- CeNi (Cmcm): PBEsol bulk modulus B0 66 GPa [experiment: bulk modulus = 22 GPa (powder, 298 K, X-ray diffraction in a diamond anvil cell)]
- SnInCo (F-43m, #216): PBEsol bulk modulus B0 107 GPa